{"formula": "LiFeSiO₄", "sg": "#7", "xc": "HSE06 hybrid DFT", "theoretical widest gap near the Fermi level [eV]": 4.332, "theoretical gap between filled and empty levels [eV]": 4.332, "largest spin moment on one atom [μB]": 4.007}
{"formula": "K₂NaTlI₄", "sg": "#10", "case": "neutral vacant K site (VK) (site 2 of 2), cell size N_atoms = 32", "xc": "HSE06 hybrid DFT", "theoretical widest gap near the Fermi level [eV]": 4.029, "theoretical gap between filled and empty levels [eV]": 0.000}
{"formula": "Mg₂TeO₅", "sg": "#15", "case": "Sb replacing Mg (SbMg), substituted fraction x = 1/12", "xc": "DD-RSH-CAM", "remark": "doubtful", "theoretical widest gap near the Fermi level [eV]": 3.135}
{"formula": "SrMg2F6", "sg": "P-31m", "xc": "PBEsol+U+D3", "theoretical widest gap near the Fermi level [eV]": 6.939, "theoretical gap between filled and empty levels [eV]": 6.939}
{"formula": "Mg2SiO4", "sg": "Fd-3m", "case": "Lu substituting for Mg, 1 in 8", "xc": "r2SCAN+D3(BJ)", "theoretical widest gap near the Fermi level [eV]": 3.737, "theoretical gap between filled and empty levels [eV]": 0.226, "experimental value": "undoped Mg2SiO4 (forsterite, Pnma): band gap = 8.7 eV (300 K, normal-incidence specular reflectance)"}
{"formula": "Hg₃Zn₃S₂Se₄", "sg": "#156", "xc": "HSE06 hybrid DFT", "theoretical widest gap near the Fermi level [eV]": 0.649, "theoretical gap between filled and empty levels [eV]": 0.649}
{"formula": "Cd₃ZnSe₂Te₂", "sg": "#25", "case": "neutral Cd on the Te site (CdTe) (next to 4 Cd), cell size N_atoms = 32", "xc": "DFT-LDA", "theoretical widest gap near the Fermi level [eV]": 0.215, "theoretical gap between filled and empty levels [eV]": 0.215}
{"formula": "orthorhombic CuGeO3", "sg": "Pmma", "case": "Ni substituting for Cu, 1 in 6", "xc": "r2SCAN+rVV10", "remark": "not the ground state", "theoretical widest gap near the Fermi level [eV]": 0.936, "theoretical gap between filled and empty levels [eV]": 0.936, "experimental value": "undoped CuGeO3 (Pmma): optical gap = 3.5 eV (roughly, at an unstated temperature, from the absorption edge)"}
{"formula": "Rb₂Ba₃Cu₂Sb₂S₁₀", "sg": "#2", "case": "Cl replacing S (ClS) (next to 1 Sb), substituted fraction x = 1/20", "xc": "HSE06 hybrid DFT", "theoretical widest gap near the Fermi level [eV]": 1.193, "theoretical gap between filled and empty levels [eV]": 1.012, "net spin moment of the cell [μB]": 1, "largest spin moment on one atom [μB]": 0.339}
{"formula": "zinc-blende GaAs", "sg": "F-43m", "case": "Sb substituting for Ga, 6.25% Sb", "xc": "PBE0", "remark": "doubtful", "theoretical widest gap near the Fermi level [eV]": 0.701, "experimental value": "undoped GaAs (cubic, F-43m): band gap = 1.4 eV (298 K)"}
{"formula": "Pb3Cd2S5", "sg": "C2/m", "case": "neutral S vacancy (site 3 of 3), 30-atom cell", "xc": "SCAN", "theoretical widest gap near the Fermi level [eV]": 0.570, "theoretical gap between filled and empty levels [eV]": 0.570}
{"formula": "CdZn₇O₈", "sg": "#156", "xc": "optB88-vdW", "theoretical widest gap near the Fermi level [eV]": 0.297, "theoretical gap between filled and empty levels [eV]": 0.297}
{"formula": "Sn3Ge4S3Te4", "sg": "Cm", "case": "As substituting for Te (site 1 of 4), 8.33% As", "xc": "HSE06 hybrid DFT", "theoretical widest gap near the Fermi level [eV]": 0.489, "theoretical gap between filled and empty levels [eV]": 0.000}
{"formula": "triclinic bismuth niobate", "case": "Ce replacing Nb (CeNb) (site 2 of 2), substituted fraction x = 1/4", "xc": "HSE06 hybrid DFT", "remark": "doubtful: the cell isn't fully relaxed", "theoretical widest gap near the Fermi level [eV]": 1.593, "theoretical gap between filled and empty levels [eV]": 0.830, "net spin moment of the cell [μB]": 1, "largest spin moment on one atom [μB]": 0.230, "experimental value": "BiNbO4 (P-1): optical gap = 3.36 eV (at an unstated temperature, by diffuse reflectance, on a polycrystal)"}
{"formula": "KLaIn₂Cl₆", "sg": "#146", "case": "Br replacing Cl (BrCl) (site 2 of 2), substituted fraction x = 1/18", "xc": "HSE06 hybrid DFT", "theoretical widest gap near the Fermi level [eV]": 4.256, "theoretical gap between filled and empty levels [eV]": 4.256}
{"formula": "LiSrBi", "sg": "#62", "xc": "DD-r2SCANH", "theoretical widest gap near the Fermi level [eV]": 1.356, "theoretical gap between filled and empty levels [eV]": 1.356}
{"formula": "Cd₅Zn₅S₈Se₂", "sg": "#8", "xc": "B1WC", "theoretical widest gap near the Fermi level [eV]": 2.088, "theoretical gap between filled and empty levels [eV]": 2.088}
{"formula": "GeSi₄C₄Sn", "sg": "#82", "case": "Pb replacing Ge (PbGe), substituted fraction x = 1/4", "xc": "mTASK", "theoretical widest gap near the Fermi level [eV]": 1.179, "theoretical gap between filled and empty levels [eV]": 1.179}
{"formula": "lithium niobate-type magnesium titanate", "case": "Pt replacing Ti (PtTi), substituted fraction x = 1/8", "xc": "B1WC", "theoretical widest gap near the Fermi level [eV]": 3.521, "theoretical gap between filled and empty levels [eV]": 3.521, "experimental value": "undoped MgTiO3 (geikielite, R-3): band gap = 3.7 eV"}
{"formula": "Ca₂TeCl₂", "sg": "#164", "xc": "HSE06 hybrid DFT", "theoretical widest gap near the Fermi level [eV]": 3.571, "theoretical gap between filled and empty levels [eV]": 3.571}
{"formula": "cesium lead bromide", "sg": "#63", "xc": "HSE06 hybrid DFT", "theoretical widest gap near the Fermi level [eV]": 3.597, "theoretical gap between filled and empty levels [eV]": 3.597}
{"formula": "Hf₃Ti₂S₁₀", "case": "Cl replacing S (ClS) (site 3 of 5) in a sheet, substituted fraction x = 1/20", "xc": "HSE06 hybrid DFT", "remark": "doubtful: the k-mesh, or the interpolation on it, may be too coarse", "theoretical widest gap near the Fermi level [eV]": 0.862}
{"formula": "zinc metasilicate ilmenite", "xc": "HSEsol", "theoretical widest gap near the Fermi level [eV]": 5.921, "theoretical gap between filled and empty levels [eV]": 5.921}
{"formula": "Na₂AgTlF₆", "sg": "#146", "xc": "GW (G₀W₀@r2SCAN)", "theoretical widest gap near the Fermi level [eV]": 4.208, "theoretical gap between filled and empty levels [eV]": 4.208}